First-principles data

Formula	Symmetry	Theory	Result	experiment
EuNiGe3	I4mm	DFT (r2SCAN)	d(log moment)/d(log volume) 0.03; bulk modulus 90.2 GPa	bulk modulus = 79 GPa (high-pressure XRD)
TlCoZrSe3	P21/m	r2SCAN+rVV10	mean Bader atomic volume of thallium 30.0 Å^3; mean Bader atomic volume of cobalt 13.4 Å^3; mean Bader atomic volume of zirconium 13.4 Å^3; mean Bader atomic volume of selenium 29.7 Å^3	-
SnVO(PO4)	P-1	r2SCAN+U	elastic tensor component C24 4.8 GPa; elastic tensor component C25 6.0 GPa; elastic tensor component C26 -9.3 GPa; elastic tensor component C34 14.1 GPa; elastic tensor component C35 -8.5 GPa; elastic tensor component C36 14.5 GPa	-
Sr2Pd3ZnSb4	P-4m2	DFT (r2SCAN)	density of electronic states at ε_F 0.32 per eV per atom	-
PtCu4Au2	I4/mmm	DFT (r2SCAN)	density of electronic states at ε_F 0.31 per eV per atom	-
BaMg2Bi2	Fddd	r2SCAN+rVV10	mean Bader atomic volume of barium 32.8 Å^3; mean Bader atomic volume of magnesium 8.4 Å^3; mean Bader atomic volume of bismuth 61.8 Å^3	-
LiTl2GaI4	P2/m	r2SCAN+rVV10	ΔE_hull 73 meV/atom; cohesive energy E_c 2.64 eV per atom; D_calc 5.72 g/cm³; SOC-corrected formation energy -0.694 eV per atom	-
CeNb6Cl18	R-3	r2SCAN+U	net spin moment 0.00 μ_B/atom	-